DFT results

Task: estimate the MACE-MPA-0 (machine-learned potential) result for tetragonal TaRhAl2 (P4/mmm, #123).
Answer: formation energy -0.46 eV per atom

Q: What does revTPSS give for tetragonal TiNbC2 (P4/mmm, #123)?
A: The formation energy is -0.89 eV per atom.

Task: estimate the PET-OMAD-S (machine-learned potential) result for NiAs-type SnCu (P6_3/mmc, #194).
Answer: formation energy -0.06 eV per atom

Q: What does GGA-PBEsol give for tetragonal Cd2ZnS2Se (I-4m2, #119)?
A: The formation energy is -0.64 eV per atom.

Task: estimate the GGA-PBEsol result for VTaO4 (I-4m2).
Answer: formation energy -2.64 eV per atom

Task: estimate the GGA-PBE result for tetragonal NbRu2Al (P4/mmm, #123).
Answer: formation energy -0.56 eV per atom

Q: What does r²SCAN+D4 give for RbBiS2 (R-3m) (remark: doubtful: it includes the strain energy of another functional's geometry)?
A: The formation energy is -0.96 eV per atom.

Task: estimate the GGA-PBE result for hexagonal HfWN2 (P-6m2, #187).
Answer: formation energy -0.88 eV per atom

Q: What does PET-OMat-S (machine-learned potential) give for hexagonal Mo3Rh (P-6m2, #187)?
A: The formation energy is 0.16 eV per atom.

Task: estimate the PW91 result for tetragonal Al3AsSb2 (I-4m2, #119).
Answer: formation energy -0.31 eV per atom

Task: estimate the GGA-PBE result for tetragonal ZrSnS4 (I-4, #82) (remark: doubtful: it relaxed to a cell whose proportions differ from the given one's by over 8%).
Answer: formation energy -0.77 eV per atom

Q: What does GGA-PBE give for chalcopyrite-type ZnGeP2 (remark: doubtful: it includes the strain energy of another functional's geometry)?
A: The formation energy is -0.23 eV per atom.
Experimentally, it has a formation enthalpy of -96.7 kJ/mol.

Task: estimate the SevenNet-l3i5 (machine-learned potential) result for NbMo3 (P2/m).
Answer: formation energy -0.09 eV per atom

Q: What does GGA-PBEsol give for hexagonal SiC (P-6m2, #187)?
A: The formation energy is 0.96 eV per atom.
When SiC (phase not stated) is measured, the formation enthalpy is -65.3 kJ/mol (298 K, marked uncertain).

Task: estimate the PBE+D4 result for tetragonal CdZn2SSe2 (I-4m2, #119).
Answer: formation energy -0.71 eV per atom

Task: estimate the PET-OMAD-S (machine-learned potential) result for hexagonal LiPt5 (P6/mmm, #191).
Answer: formation energy -0.07 eV per atom

Task: estimate the GGA-PBE result for layered LiCoO2 (R-3m).
Answer: formation energy -1.50 eV per atom
Measurements on LiCoO2 (R-3m) find a formation enthalpy of -678.1 kJ/mol, or -1.757 eV/atom (powder, 298 K, high-temperature oxide melt drop solution calorimetry).

Task: estimate the GGA-PBEsol result for ZrWAlC (P-6m2).
Answer: formation energy -0.40 eV per atom

Task: estimate the MS2 result for cubic HfRh2In (Fm-3m, #225) (remark: doubtful: it includes the strain energy of another functional's geometry).
Answer: formation energy -0.80 eV per atom

Q: What does GGA-PBEsol give for trigonal PdAgSnSb (P3m1, #156)?
A: The formation energy is -0.26 eV per atom.

Q: What does GGA-PBE give for tetragonal NbRuRhAl (P4mm, #99)?
A: The formation energy is -0.63 eV per atom.

Q: What does GGA-PBEsol give for trigonal HfWCN (P3m1, #156)?
A: The formation energy is -0.70 eV per atom.

Task: estimate the PET-OMAD-S (machine-learned potential) result for tetragonal CuInTe2 (I-42d, #122).
Answer: formation energy -0.21 eV per atom
When it is measured, the formation enthalpy is -107.1 kJ/mol, or -0.2775 eV/atom.

Task: estimate the MACE-MPA-0 (machine-learned potential) result for tetragonal NbTa2VC4 (P4/mmm, #123).
Answer: formation energy -0.59 eV per atom

Q: What does MS2 give for trigonal CsAu3Se2 (P-3m1, #164) (remark: doubtful: it includes the strain energy of another functional's geometry)?
A: The formation energy is -0.37 eV per atom.

Q: What does PET-OMAD-S (machine-learned potential) give for tetragonal BAl2P2As (I-4m2, #119)?
A: The formation energy is -0.24 eV per atom.

Task: estimate the DFT-LDA result for trigonal CdBeSSe (P3m1, #156).
Answer: formation energy -0.72 eV per atom

Q: What does r²SCAN give for orthorhombic ordered Hf0.5Ti0.5Si2 (F222, #22)?
A: The formation energy is -0.48 eV per atom.

Task: estimate the GGA-PBEsol result for hexagonal WVN2 (P-6m2, #187).
Answer: formation energy -0.90 eV per atom

Task: estimate the DFT-LDA result for rhombohedral NaTlO2 (R-3m, #166).
Answer: formation energy -1.38 eV per atom

Task: estimate the r²SCAN result for HfTi2CN2 (P-3m1).
Answer: formation energy -1.65 eV per atom

Task: estimate the GGA-PBEsol result for tetragonal CoGa3 (P4/mmm, #123).
Answer: formation energy -0.11 eV per atom
As measured, CoGa3 (P42/mnm) has a formation enthalpy of -118 kJ/mol (give or take 0.023, by high-temperature direct synthesis calorimetry).